DFT results

Crystal	Space group	Theory	Volume [Å^3/atom]	observed
hexagonal-diamond Ge	P63/mmc	GFN1-xTB (tight binding)	24.3	Ge (Fd-3m): volume = 22.63 Å³/atom (diffraction)